Calculated properties

PET-OMat-S (machine-learned potential) predicts that In₆N₅P [P3m1, No. 156] has a volume of 18 Å3/atom.
PBE+D3(BJ) gives Hg₂CaAs₂ [I4/mmm, No. 139] a volume of 25 Å3/atom.
GFN1-xTB (tight binding) predicts that Ti2C [Fd-3m] (-2% biaxial strain in the (001) plane) has a volume of 12 Å3/atom.
PBE gives GaIn₂As₃ [I-4m2, No. 119] a volume of 28 Å3/atom.
PET-MAD-S 1.6 (machine-learned potential) gives CsW2O6 [Fd-3m] a volume of 15 Å3/atom.
PBE+U predicts that Cr₈Ni₃MnO₁₆ [Pmm2, No. 25] has a volume of 11 Å3/atom.
MACE-MPA-0 (machine-learned potential) gives Ti₂ZnMnO₆ [R3, No. 146] a volume of 11 Å3/atom.
CHGNet 0.3.0 (machine-learned potential) predicts that SnOS [P2₁3, No. 198] has a volume of 16 Å3/atom.
MACE-MPA-0 (machine-learned potential) predicts that ZrTaNb5N7 [Cm] has a volume of 11 Å3/atom.
PBEsol predicts that V₂SrP₄O₁₄ [P-1, No. 2] has a volume of 12 Å3/atom.
CHGNet 0.3.0 (machine-learned potential) gives B2 AlFe a volume of 12 Å3/atom. Experimentally, it has a volume of 12.32 Å³/atom (diffraction).
r2SCAN predicts that Ni₂ThP₂ [P4/nmm, No. 129] (biaxial ε∥ = +1.5%, (100) plane) has a volume of 15 Å3/atom.
r2SCAN gives HfZn₄SiO₈ [I-4, No. 82] a volume of 12 Å3/atom.
PBE+D3(BJ) predicts that ReNbS₂Se₂ [R3m, No. 160] (biaxial ε∥ = +1%, (0001) plane) has a volume of 19 Å3/atom.
PET-OMat-S (machine-learned potential) gives CrLa₂O₆ [I-42m, No. 121] a volume of 16 Å3/atom. In experiments on CrLa2O6 (C2/c), the volume is 14.26 Å³/atom (diffraction).
Stillinger-Weber (force field) gives wurtzite CdTe [P6₃mc, No. 186] a volume of 34 Å3/atom. In the lab, CdTe (F-43m) shows a volume of 34.01 Å³/atom (diffraction).
MACE-MPA-0+D3(BJ) (machine-learned potential) predicts that Ag₂GeS₃ [Cmc2₁, No. 36] has a volume of 22 Å3/atom. When it is measured, the volume is 22.06 Å³/atom (diffraction).
MACE-MPA-0 (machine-learned potential) gives SnPb [I-4m2, No. 119] a volume of 31 Å3/atom.
PBE+U gives Pb3Fe2CrO8 [P21] a volume of 14 Å3/atom.
PBE+D3(BJ) gives WS₂ [P6₃/mmc, No. 194] a volume of 17 Å3/atom. Measurements on WS2 (P63/mmc) find a volume of 17.68 Å³/atom (diffraction).
PET-OMat-S (machine-learned potential) gives CuNiCo [P3m1, No. 156] (ε_[1-100] = -2%, uniaxial) a volume of 11 Å3/atom.
MACE-MPA-0 (machine-learned potential) gives antiperovskite InLa₃N [Pm-3m, No. 221] a volume of 27 Å3/atom. In experiments on it, the volume is 26.96 Å³/atom (diffraction).
optB88-vdW gives TlAgTe [Pnma, No. 62] a volume of 30 Å3/atom. Experiment gives it a volume of 27.44 Å³/atom (diffraction).
LDA gives SnSb₂O₆ [R3, No. 146] (ε_[11-20] = +0.5%, uniaxial) a volume of 15 Å3/atom.
LDA predicts that InTlSe₃ [R3m, No. 160] has a volume of 24 Å3/atom.
PBE predicts that rock-salt LuSe [Fm-3m] has a volume of 22 Å3/atom. Measurements on it find a volume of 21.67 Å³/atom (diffraction).
r2SCAN gives cubic ThO₂ a volume of 15 Å3/atom. In the lab, it shows a volume of 14.57 Å³/atom (diffraction).
PBEsol gives rocksalt SnS a volume of 24 Å3/atom. In experiments on it, the volume is 24.39 Å³/atom (diffraction).
EAM (force field) predicts that FeCoPdNi [Pmmm] has a volume of 12 Å3/atom.
PBE gives MnP-type FeAs a volume of 14 Å3/atom. In the lab, it shows a volume of 13.81 Å³/atom (diffraction).
LDA gives SnSi₃Ge₄ [R3m, No. 160] (biaxial ε∥ = -3.6%, (10-10) plane) a volume of 21 Å3/atom.
SevenNet-l3i5 (machine-learned potential) predicts that LuPt4P2 [P42/mnm] has a volume of 17 Å3/atom.